{"formula": "zeta phase Zn13Fe", "case": "+2% biaxial strain in the (001) plane", "xc": "PBE", "unit cell dimension a [Å]": 10.94, "lattice parameter b [Å]": 7.769, "unit-cell edge length c [Å]": 5.023, "crystal density [g/cm^3]": 7.186, "mean distance to the closest neighbouring atom [Å]": 2.576, "shortest bond length from Zn to its first coordination sphere [Å]": 2.512, "experiment": "Zn13Fe (C2/m): a = 10.862, b = 7.608, c = 5.061 Å (X-ray diffraction, on the paper's own axes); unstrained Zn13Fe (monoclinic, C2/m): density 7.18 g/cm³"}